First-principles data

crystal; space group; functional; remark; result; lab value
HgIn4Te3; P2/c; r2SCAN+rVV10; metallic, and in good metals electrons carry most of the heat; "κ_e at room temperature (Wiedemann–Franz, r2SCAN) 5.9 W m-1 K-1; K/μ 3.19; longitudinal sound velocity 2.76 km s⁻¹; shear wave velocity 1.30 km s⁻¹; average sound velocity 1.46 km s⁻¹; T_Debye 141 K; κ_ph,min 0.31 W m-1 K-1"; -
C₁₄H₁₃N₃O₆; P2₁; r2SCAN+rVV10; -; V/N 10 A^3/atom; -
GaInScZn; Pmmm; r²SCAN; -; "size of the Zn NMR quadrupolar coupling C_Q 8.02 MHz; max. NQR freq. (Zn) 2.34 MHz; principal component of the electric field gradient at the indium site 9.97 ×10²¹ V/m²; quadrupole asymmetry parameter for indium 0.29; size of the In NMR quadrupolar coupling C_Q 186 MHz; max. NQR freq. (In) 30.8 MHz"; -
Y2Zr4Zn3N3; C2/c; r²SCAN; -; "mean Bader charge on yttrium atoms 1.64 e; mean Bader charge on zirconium atoms 1.51 e; mean Bader charge on zinc atoms -1.15 e; mean Bader charge on nitrogen atoms -1.95 e"; -
C10H9BrClNO2; P21; r2SCAN+rVV10; -; "electron effective mass along a 2.0 m_0; electron m* (∥ b) 4.8 m_0"; -
SrGaTeO5; C2/c; r²SCAN; -; "Sr 4d partial density of states at the Fermi level per eV per Sr atom 0.009; Ga 4s partial density of states at the Fermi level per eV per Ga atom 0.006; Ga 4p partial density of states at the Fermi level per eV per Ga atom 0.021; Te 5s partial density of states at the Fermi level per eV per Te atom 0.19; Te 5p partial density of states at the Fermi level per eV per Te atom 0.026; O 2p partial density of states at the Fermi level per eV per O atom 0.072"; -
Ba2FeTaO6; Fm-3m; r2SCAN+U; -; absolute local spin moment on Fe including SOC 4.05 μ_B; -
BiIrO₆Sr₂; P2₁/c; r²SCAN; -; "2p-projected electron count per O site in the occupied bands 5.1; occupied O 2p band centre relative to E_F -3.69 eV"; -
As₃Ca₂Cu₄P; P-4m2; r²SCAN; -; "bare conduction-electron plasma energy E_p 4.49 eV; minimum Drude plasma frequency over polarization directions 2.34 eV; energy of the lowest-lying plasmon 15.45 eV; fraction of incident sunlight absorbed by an opaque specimen 49 %; T_lum (film thickness 10 nm) 41 %; energy width ΔE of the hyperbolic window 0.66 eV"; -
Br₂Cl₄Tl₂V; Immm; r2SCAN+U+rVV10; -; "closest V–Cl contact distance 2.30 Å; closest V–Br contact distance 2.51 Å; closest Tl–Br contact distance 3.42 Å"; -
Br₄O₃Pr₄; Pmm2; r²SCAN; -; "in-plane effective electron mass m*_e,∥ 1.5 m_0; electron density-of-states effective mass 1.2 m_0; N_c at room temperature 3.3e+19 per cm³; gap to the next-higher conduction band 0.78 eV; valence-band hole effective mass 6.1 m_0; hole mass m_h along the layers 4.3 m_0"; -
CrS₆Ti₂; C2/m; r2SCAN+rVV10; -; "μ_0M 0.16 T; spin polarisation at the Fermi level 34 %"; -
FeSO4·2H2O; Pccn; r2SCAN+U; -; "3d-projected electron count per Fe site in the occupied bands 6.2; occupied Fe 3d band centre relative to the VBM -3.09 eV; 1s-projected electron count per H site in the occupied bands 0.3; occupied H 1s band centre relative to the VBM -8.75 eV; 3p-projected electron count per S site in the occupied bands 1.2; occupied S 3p band centre relative to the VBM -7.82 eV"; -
Au₄BaSr₃; Im-3m; r²SCAN; -; electronic density of states at the Fermi level N(E_F) 0.69 per eV per atom; -
Gd3NbO7; P-1; HSE06; -; calculated band gap 4.3 eV; -
Ca₅GePd₂; I4/mcm; r²SCAN; -; "G 19.9 GPa; elastic modulus (E) 51.5 GPa; Poisson's ratio 0.29; theoretical density 3.81 g/cm^3; bulk modulus −V(∂P/∂V) 41.1 GPa; A^U 0.29"; -
Bi₂O₉S₂; P-1; r²SCAN; -; "11 component of the elastic stiffness tensor in Voigt notation 121 GPa; 12 component of the elastic stiffness tensor in Voigt notation 19.0 GPa; 13 component of the elastic stiffness tensor in Voigt notation 16.0 GPa; 22 component of the elastic stiffness tensor in Voigt notation 81.5 GPa; 23 component of the elastic stiffness tensor in Voigt notation 22.9 GPa; 33 component of the elastic stiffness tensor in Voigt notation 81.1 GPa"; -
La₆PdTe₅; C2/m; r2SCAN+rVV10; -; "principal component of the electric field gradient at the palladium site -7.44 ×10²¹ V/m²; quadrupole asymmetry parameter for palladium 0.26; size of the Pd NMR quadrupolar coupling C_Q 119 MHz; max. NQR freq. (Pd) 35.1 MHz"; -
ScNiGaN; P4/nmm; r²SCAN; -; "Sc 3d partial density of states at the Fermi level per eV per Sc atom 0.33; Ni 3d partial density of states at the Fermi level per eV per Ni atom 0.62; Ga 4s partial density of states at the Fermi level per eV per Ga atom 0.10; Ga 4p partial density of states at the Fermi level per eV per Ga atom 0.20; N 2p partial density of states at the Fermi level per eV per N atom 0.054"; -
Li2BiIO6; R-3; r²SCAN; -; splitting of the top two valence bands 0.77 eV; -
CuP₂PtSr₂; P-6m2; r²SCAN; -; "400–700 nm absorption cross section per volume of a sphere in water in the small-particle limit 19 μm²/μm³; 700–1350 nm absorption cross section per volume of a sphere in water in the small-particle limit 6.7 μm²/μm³"; -
Ag₅Pt₇; Pmm2; r²SCAN; -; "ε_2^inter(0.5 eV) 142; ε_2^inter(0.75 eV) 72; ε_2^inter(1 eV) 48; ε_2^inter(1.25 eV) 35; ε_2^inter(1.5 eV) 26; ε_2^inter(2 eV) 17"; -
FeBPO4(OH)2; P3221; r2SCAN+U; -; "d ln μ/d ln V of the magnetic moment μ 0.00; bulk modulus −V(∂P/∂V) 94.8 GPa"; -
Al₉Ru₂Y₃; Immm; r²SCAN; -; V/N 18 A^3/atom; -
MnO₄Sb; Pnc2; r2SCAN+U shifted to the HSE06 gap; -; "long-wavelength refractive index 2.20; clamped-ion dielectric permittivity ε(∞) 4.85; RI at 589 nm 2.47; zero-frequency electronic birefringence Δn(0) 0.170; birefringence (λ = 589 nm) 0.506; E_onset (direct absorption, α = 1/μm) 2.19 eV"; -
Sr2CaGe2; P4/mbm; r²SCAN; -; "plasma frequency ω_p 1.91 eV; root-mean-square Fermi velocity 2.56 ×10⁵ m/s; product of electrical resistivity ρ and carrier mean free path λ 39.4 ×10⁻¹⁶ Ω m²; lowest plasma frequency ω_p 1.18 eV; ħω_p (max) 2.85 eV; product of resistivity and electron mean free path along the most favourable axis 19.7 ×10⁻¹⁶ Ω m²"; -
Cl₂Fe₂O₄Sr₃; I4/mmm; r²SCAN; -; "Néel temperature T_N 377 K; mean-field ordering temperature 691 K; Weiss constant θ -582 K; bandwidth of spin-wave excitations 93 meV; spin-wave velocity along the fastest direction 35 km s⁻¹"; Néel temperature 378 K
Ba₆Br₂ClN₃; P-3m1; r2SCAN+rVV10; -; "electron density-of-states effective mass 1.4 m_0; N_c at room temperature 4e+19 per cm³; gap to the next-higher conduction band 0.05 eV; valence-band hole effective mass 2.2 m_0; valence-band density-of-states effective mass 5.0 m_0; N_V (300 K) 2.8e+20 per cm³"; -
Ni₄PtRh₄; I4/mmm; r²SCAN; -; "ε_2^inter(0.5 eV) 172; ε_2^inter(0.75 eV) 84; ε_2^inter(1 eV) 58; ε_2^inter(1.25 eV) 48; ε_2^inter(1.5 eV) 40; ε_2^inter(2 eV) 29"; -
BaMn₂O₅Y; P4/nmm; HSE06; -; "valence-band density-of-states effective mass 2.5 m_0; N_V (300 K) 1e+20 per cm³"; -
IrPt2Ga8; C2/m; r²SCAN; -; "44 component of the elastic stiffness tensor in Voigt notation 68.2 GPa; 55 component of the elastic stiffness tensor in Voigt notation 66.4 GPa; 66 component of the elastic stiffness tensor in Voigt notation 59.7 GPa; 15 component of the elastic stiffness tensor in Voigt notation 2.3 GPa; 25 component of the elastic stiffness tensor in Voigt notation 2.0 GPa; 35 component of the elastic stiffness tensor in Voigt notation 5.9 GPa"; -
ClO₃PbV; Pnma; r2SCAN+rVV10 shifted to the HSE06 gap; -; "E_onset (direct absorption, α = 1/μm) 3.34 eV; calculated optical absorption onset relative to E_g 0.16 eV; E_onset (direct absorption, α = 10/μm) 3.44 eV; α at 589 nm (direct transitions only) 0.00 per μm; η_max of an ideal 0.5 μm thick solar cell (direct transitions only) 2.0 %"; -